IrCo2Si6 (P-3m1) / DFT (PBEsol) / density of states within about 0.2 eV of the Fermi level 0.311 states/eV per atom
In2Te2S, free-standing 2D crystal / DFT (PBE) / density of states within about 0.2 eV of the Fermi level 0.367 states/eV per atom
La2TaNbO8 (C2), -0.75% isotropic strain within the (100) plane / PET-OMat-S+D3(BJ) (machine-learned potential) / energy relative to the unstrained cell 0.849 meV/atom / mean in-plane stress, positive in tension -1.382 GPa
hexagonal FeGe (P6/mmm) / CHGNet 0.3.0 (machine-learned potential) / volume 14.4 Å³/atom [experimental value: FeGe (P213): volume = 12.89 Å³/atom (diffraction)]
WTeMoO9 (P3m1), [0001], [1-100] shear strain component = +3% / DFT (PBEsol) / energy relative to the unstrained cell 7.087 meV/atom / shear stress 5.782 GPa
CdHgTe2 (R3m), uniaxial strain ∥ [1-100]: -1.5%, transverse dimensions constant / DFT (PBEsol) / mean distance to the nearest neighbour 2.800 Å / shortest distance from Hg to its first shell of neighbours 2.803 Å / longest distance from Hg to its first shell of neighbours 2.813 Å
SnC (P6_3/mmc), lattice fixed to that of TiC / WC / density of states within about 0.2 eV of the Fermi level 0.181 states/eV per atom / mean Fermi velocity 5.686 10⁵ m/s
R8 Si (R-3) / HSE06 hybrid DFT / calculated band gap 0.21 eV [experimental value: Si (phase not stated): band gap = 1.12 eV (indirect, intrinsic)]